compound & space group & system & theory & remark & result & experiment \\
\hline
triclinic ordered Ta$_{1.5}$Nb$_{0.5}$O$_5$ & P1 & - & r2SCAN & - & computed direct band gap 3.558 eV & - \\
YAgCuIn & F-43m & - & LDA & - & formation energy per atom -0.40 eV per atom & - \\
PdPt2Ni4 & C2/m & - & r2SCAN & - & formation energy per atom -0.04 eV per atom & - \\
monoclinic C$_6$FI$_2$N$_3$O$_6$ & C2 & uniaxial ε_[001] = +2%, ε$_⊥$ = 0 & LDA & - & computed bandgap energy 1.91 eV & - \\
tetragonal TiMoCo$_6$ & P4/mmm & P4/mmm ordering, 33% unlike pairs & SevenNet-0 (machine-learned potential) & - & volume 11.6 Å3/atom & - \\
tetragonal Ba$_2$Fe$_2$OSe$_2$F$_2$ & I4/mmm & - & r2SCAN & - & K$_0$ 71 GPa & - \\
tetragonal Mg$_2$Sc$_2$Cu & I4/mmm & - & LDA & without LO-TO splitting & maximum zone-center phonon frequency (no LO-TO splitting) 269 cm-1 & - \\
tetragonal BaLa$_2$O$_2$ & I4/mmm & - & PBEsol & - & computed bandgap energy 0.00 eV & - \\
rhombohedral NbSeSH & R3m & under uniaxial strain of -3% in the [11$\bar{2}$0] direction & LDA & - & directionally averaged hole effective mass (harmonic mean) 0.751 m0 & - \\
orthorhombic Mn$_3$Co$_4$Al & Fmmm & - & BEEF-vdW & - & computed bandgap energy 0.00 eV & - \\
orthorhombic TaPt$_3$ & Pmmn & - & r2SCAN & - & volume 15.6 Å3/atom & volume = 15.39 Å³/atom (diffraction) \\
Zn2Cd3S3Se2 & R3m & - & HSE06 & - & theoretical density 4.886 g/cm³; avg. NN distance r$_{NN}$ 2.485 Å; lattice parameter along the a axis 4.087 Å; c-axis length 50.89 Å; average distance from the Zn site to its 4 nearest neighbors 2.440 Å & - \\